Computed values

With DFT-r2SCAN, we obtain for RuAgF$_{6}$ in P$\bar{3}$1c a largest spin moment on one atom of 1.789 μB. With DFT-r2SCAN, we obtain for a (11$\bar{2}$0)-oriented surface of Cs$_{2}$NaMnH$_{6}$ in P$\bar{3}$m1 (thickness t = 12.4 Å) a largest spin moment on one atom of 1.720 μB. Calculations on a (100)-oriented surface of MnAg$_{3}$Se$_{4}$ in I$\bar{4}$2m (thickness t = 8.8 Å) with DFT-HSE06 yield a largest spin moment on one atom of 3.924 μB. Calculations on Tl2ReBr6 in C2/m with rVV10 (remark: not the ground state) yield a largest spin moment on one atom of 2.049 μB. Calculations on a (311)-oriented surface of fluorite NpO$_{2}$ (thickness t = 8.0 Å) with PBEsol+SOC yield a largest spin moment on one atom of 2.845 μB and a largest orbital moment on one atom, in size of 2.990 μB. Calculations on FeCl$_{3}$ in P1 with rVV10 yield a largest spin moment on one atom of 3.566 μB. Experimentally, FeCl3 (R-3) has an ordered moment of 4.3 μB (for Fe, 4.2 K, neutron diffraction). With DFT-HSE06, we obtain for Sr3Zr2RuO9 in P4/mmm (remark: doubtful) a largest spin moment on one atom of 1.592 μB. With vdW-DF2, we obtain for Co$_{3}$C$_{2}$Se$_{2}$O$_{10}$ in C2/m (remark: doubtful: the moment doesn't fit the electron count, so bands are partly filled on this k-mesh) a largest spin moment on one atom of 2.513 μB. Calculations on CaCrF$_{6}$ in R$\bar{3}$ with r2SCAN+rVV10 yield a largest spin moment on one atom of 1.723 μB. With mBJ, we obtain for Mg6MnO8 in Fm-3m a largest spin moment on one atom of 2.606 μB. Calculations on InCdTiCl$_{6}$ in P312 with MGGAC yield a largest spin moment on one atom of 0.926 μB. Calculations on Ag$_{2}$MnCr$_{2}$S$_{6}$ in C2/m with HISS yield a largest spin moment on one atom of 3.592 μB.